Calculated properties

formula & symmetry & system & theory & remark & theoretical E$_g$ [eV] & experiment \\
\hline
HfSnO4 & P21/m & - & HSE06@PBE & - & 3.93 & - \\
wurtzite AlAs & P63mc & (11-20) surface, 12.0 Å film & PBE0@PBE & - & 2.87 & bulk AlAs (zinc blende, F-43m): band gap = 2.2 eV (300 K) \\
HfTiO4 & I41/a & - & PBE0 & - & 5.67 & HfTiO4 (orthorhombic, Pbcn): optical gap = 3.42 eV (film, annealed, indirect allowed transition, XPS Hf:Ti 0.38:0.62, optical absorption) \\
hexagonal cobalt monoselenide (CoSe) & P6$_3$/mmc & (10-10) surface plane, thickness t = 12.3 Å & DFT-PBE & - & 0.00 & - \\
PtPb & - & (10-10) film, ~11 Å thick & DFT-PBE & - & 0.00 & - \\
monoclinic ZnSnAsP & Cc & (010) surface plane, thickness t = 12.2 Å & r²SCAN+rVV10 & - & 0.73 & - \\
monoclinic SrCa$_5$ & C2/m & (100) surface plane, thickness t = 9.7 Å & DFT-PBE & - & 0.00 & - \\
BiSb3 & R3m & (11-20) surface, 8.7 Å film & DFT-PBEsol & doubtful: the gap is so narrow that the bands may be crossed or inverted & 0.08 & - \\
orthorhombic ordered InSe$_{0.5}$S$_{0.5}$ & Pmn2$_1$ & (100) surface plane, thickness t = 6.1 Å & SCAN & - & 0.89 & - \\
monoclinic ordered Ge$_{0.4}$Si$_{0.6}$ & C2/m & - & DFT-HSE06 & - & 0.99 & - \\
α-MoO3 & Pnma & - & PBE0@PBE & - & 4.03 & band gap = 3.2 eV (orthorhombic alpha-MoO3) \\
rhombohedral ordered In$_{0.5}$Ga$_{0.5}$S & R3m & - & HSE06@PBE & - & 1.64 & - \\